Calculated properties

Compound & Symmetry & Case & Functional & Remark & top zone-centre optical mode [cm-1] & observed \\
\hline
CaSc2SnO6 & R-3 & - & PBE & without LO-TO splitting & 637 & - \\
Ba2TiNbO6 & P4/mmm & P = 7.5 GPa & PBEsol & without LO-TO splitting & 651 & - \\
AgSbS2 & R3m & - & PBE & without LO-TO splitting & 304 & - \\
Ba3GeO5 & I4/mcm & - & rigid-ion Morse (force field) & without LO-TO splitting & 882 & - \\
AgCuPdSn & F-43m & - & PET-OMat-S (machine-learned potential) & without LO-TO splitting & 153 & - \\
L12 MgAg3 & - & under biaxial strain of +0.5% in the (001) plane & EAM (force field) & without LO-TO splitting & 276 & - \\
Heusler TiNi2Al & - & - & PW91 & without LO-TO splitting & 310 & - \\
zinc-blende MgS & - & - & SevenNet-0+D3(BJ) (machine-learned potential) & without LO-TO splitting & 310 & MgS (Fm-3m): highest zone-centre phonon = 240 cm⁻¹ (infrared spectroscopy) \\
InGaAlAs3 & P3m1 & +1.5% uniaxial deformation along [11-20] & PBE & without LO-TO splitting & 346 & - \\
InGaS2 & - & two-dimensional crystal, with the lattice vectors of InGaSe2 & PET-OMat-S (machine-learned potential) & without LO-TO splitting & 273 & - \\
LiAgCl2 & R-3m & +0.8% uniaxial deformation along [1-100] & PBEsol & without LO-TO splitting & 273 & - \\
In4PAs2Sb & Pmm2 & - & PBEsol & without LO-TO splitting & 301 & - \\
NbP & I41md & at 7.5 GPa & optB88-vdW & without LO-TO splitting & 401 & NbP (I41md) at ambient pressure: highest zone-centre phonon = 391 cm⁻¹ (single crystal, Raman at room temperature) \\
RbYS2 & R-3m & +2% biaxial strain in the (11-20) plane, other dimensions held & PET-OMAD-S (machine-learned potential) & without LO-TO splitting & 257 & - \\
Pb3SnS2Se2 & Pmmm & - & PET-OMAD-S (machine-learned potential) & without LO-TO splitting & 188 & - \\
Mg2GeSiN4 & Pc & at 5 GPa & r²SCAN & without LO-TO splitting & 919 & - \\
1T-HfS2 & P-3m1 & -2% biaxial strain in the (0001) plane & PBE+D3(BJ) & without LO-TO splitting & 344 & unstrained HfS2 (P-3m1): highest zone-centre phonon = 338 cm⁻¹ (Raman at room temperature) \\
Ag2AuSn & Pmm2 & - & SevenNet-0 (machine-learned potential) & without LO-TO splitting & 132 & - \\
rock-salt SnTe & Fm-3m & - & PBEsol & without LO-TO splitting & 32 & zone-centre TO phonon = 25.8 cm⁻¹ (rock salt, 4 K) \\
WGeSi2O8 & P3m1 & - & PET-OMat-S (machine-learned potential) & without LO-TO splitting & 1191 & - \\
MnGa2Al & Fm-3m & - & PET-OMat-S (machine-learned potential) & not the ground state; without LO-TO splitting & 180 & - \\
Sc3AlN4 & P-43m & +0.75% uniaxial deformation along [110] & PBEsol & without LO-TO splitting & 627 & - \\
α-Ti & P63/mmc & - & vdW-DF2 & without LO-TO splitting & 183 & - \\
t-ZrO2 & - & - & PBE & without LO-TO splitting & 621 & highest zone-centre phonon = 648 cm⁻¹ (tetragonal, powder, Raman spectroscopy) \\